Cd4SSe2Te (P3m1) / Stillinger-Weber (force field) (remark: without LO-TO splitting) / highest optical phonon frequency at Γ 351 cm-1
Zr5SnN6 (C2/m), on the lattice of Ti5SnN6 / r2SCAN meta-GGA / density of electronic states g(E) within roughly 0.4 eV on either side of the Fermi level 0.242 states/eV per atom
Hg5Se4Te (I-4m2) / r2SCAN+D4 (remark: doubtful: it includes the strain energy of another functional's geometry) / E_f -0.21 eV atom⁻¹
Ti2CN (P4/mmm), +1.6% uniaxial strain along [100] / revPBE / mean atomic volume 10.1 Å³/atom
NaCl-type tin monophosphide, -4.5% uniaxial strain along [001] / r2SCAN meta-GGA / lowest q = 0 optical phonon frequency ν_opt (minus sign if imaginary) 36.76 cm-1
Ga4NAs3 (Cmmm) / PET-OMAD-S (machine-learned potential) (remark: doubtful: it relaxed to a cell whose proportions differ from the given one's by over 8%) / E_f 0.13 eV atom⁻¹
Cd4HgSe5 (I-4m2) / PBEsol+D3(BJ) / ΘD (elastic) 162.7 K
HfReS2Se2 (P-6m2) / rev-vdW-DF2 / density of electronic states g(E) within roughly 0.2 eV on either side of the Fermi level 0.423 states/eV per atom
ZrNiSi2 (Pmc21) / r2SCAN meta-GGA / unit cell dimension a 2.952 Å / b-axis lattice constant 6.813 Å / unit cell dimension c 5.964 Å / density 5.707 g/cm^3 / average nearest-neighbor distance ⟨dNN⟩ 2.442 Å / minimum first-shell coordination distance d_min of Zr 2.740 Å
Ge3NiP3 (P21) / DFT (PBE) / E_f -0.14 eV atom⁻¹
Ir2Sb (Fm-3m) / DFT (PBE) / bulk modulus B 205 GPa
La4SbP3 (Pm-3m) / DFT (PBE) (remark: without LO-TO splitting) / highest optical phonon frequency at Γ 184 cm-1
PdNi (P-6m2), +1.5% biaxial strain in the (10-10) plane / AM05 / density of electronic states g(E) within roughly 0.2 eV on either side of the Fermi level 1.976 states/eV per atom / avg. Fermi velocity vF 2.054 10⁵ m/s / electron spin polarization in an energy window around EF -80.70 % / maximum local spin moment 0.816 μ_B / energy relative to the unstrained structure 5.159 meV/atom / mean biaxial stress (tension positive) 4.300 GPa
Ga3P2Sb (P3m1) / PET-OMAD-S (machine-learned potential) / mean atomic volume 22.7 Å³/atom
yttrium orthoaluminate (R32), -2% uniaxial strain along [0001] / SCAN / calculated minimum direct band gap 4.703 eV
Al3GaO6 (R3) / HSE06@PBE / calculated band gap 6.32 eV; vs experimental value: Al3GaO6 (alloy, R-3c): band gap 7.88 eV (film, XPS energy-loss onset)